Computed values

With HSE06, we obtain for BaSc2Si3O10 (P21/m, monoclinic) a calculated energy band gap of 6.84 eV.
Calculations on BeSb2 (C2221, orthorhombic) with HSE06 yield a calculated energy band gap of 1.12 eV.
Calculations on RaBa (Pm-3m, cubic) with PBE yield a calculated energy band gap of 0.00 eV.
With r²SCAN+rVV10, we obtain for CsIF6 (R-3) a calculated energy band gap of 4.36 eV.
With HSE06, we obtain for CaGa2Br4 (Cmmm) a calculated energy band gap of 2.44 eV.
Calculations on rubidium orthophosphate (Rb3PO4) (P213, cubic) with r2SCAN yield a calculated energy band gap of 4.69 eV.
Calculations on AsPS4 (C2221, orthorhombic) with HSE06+D3 yield a calculated energy band gap of 2.76 eV.
Calculations on RaBaSi (Pnma, orthorhombic) with HSE06 yield a calculated energy band gap of 0.42 eV.
With HSE06, we obtain for CaAuH (P4/nmm, tetragonal) a calculated energy band gap of 0.60 eV.
Calculations on metaboric acid (HBO2) (Cmc21, orthorhombic) with r²SCAN+D4 yield a calculated energy band gap of 7.32 eV.
With HSE06, we obtain for NaCuSe (P4/nmm, tetragonal) a calculated energy band gap of 1.19 eV.
Calculations on PbSnI4 (Pmm2) with HSE06+D3 yield a calculated energy band gap of 1.70 eV.
Calculations on MgSb2O6 (P312) with HSE06 yield a calculated energy band gap of 2.77 eV. Experiment gives MgSb2O6 (P42/mnm) an optical gap of 4.3 eV (powder, optical).
With HSE06, we obtain for CaLu2Po4 (P2/m, monoclinic) a calculated energy band gap of 0.98 eV.
With HSE06, we obtain for rubidium lead trifluoride (RbPbF3) (R3c, rhombohedral) a calculated energy band gap of 5.20 eV.
With r²SCAN+rVV10, we obtain for Rb2PbSb4Te8 (P2/m, monoclinic) a calculated energy band gap of 0.89 eV.
With PBE, we obtain for SrPt2Ge2 (I4/mmm, tetragonal) a calculated energy band gap of 0.00 eV.
With HSE06, we obtain for lithium permanganate (LiMnO4) (Cmcm, orthorhombic) a calculated energy band gap of 2.64 eV.
With r2SCAN, we obtain for beryllium imide (BeNH) (P4/nmm, tetragonal) a calculated energy band gap of 4.13 eV.
With DD-RSH-CAM with spin-orbit coupling, we obtain for BaI4 (Cm, monoclinic) a calculated energy band gap of 2.97 eV.
Calculations on GaBAs2 (I-42d, tetragonal) with r2SCAN yield a calculated energy band gap of 1.13 eV.
With HSE06, we obtain for CsAgI2 (Cmcm, orthorhombic) a calculated energy band gap of 3.24 eV.
Calculations on NaCuHfSe3 (Cmcm, orthorhombic) with HSE06 yield a calculated energy band gap of 1.07 eV. In the lab, NaCuHfSe3 (P21/m) shows a band gap of 1.3 eV (powder, diffuse reflectance).
With r²SCAN+rVV10, we obtain for ZrSnO3 (Pnma, orthorhombic) a calculated energy band gap of 2.67 eV.
With HSE06, we obtain for CuAu-type copper indium disulfide a calculated energy band gap of 1.12 eV. When CuInS2 (chalcopyrite, I-42d) is measured, the band gap is 1.5 eV (298 K).
With HSE06, we obtain for Na2TlAgF6 (R3, rhombohedral) a calculated energy band gap of 3.27 eV.
Calculations on CdIBr (P63mc, hexagonal) with r²SCAN+rVV10 yield a calculated energy band gap of 2.67 eV.
With r2SCAN, we obtain for Pb2(BO3)I (P321, trigonal) a calculated energy band gap of 3.39 eV.
Calculations on Ca4C3H4 (C2/m, monoclinic) with r²SCAN+rVV10 yield a calculated energy band gap of 1.36 eV.
With HSE06, we obtain for Rb2Se2 (P-62m, hexagonal) a calculated energy band gap of 1.87 eV.
With DD-r²SCANH with spin-orbit coupling, we obtain for Rb2WO4 (Fd-3m) a calculated energy band gap of 8.30 eV.
Calculations on CsNa2BP2 (I4/mmm, tetragonal) with DD-RSH-CAM with spin-orbit coupling yield a calculated energy band gap of 3.43 eV.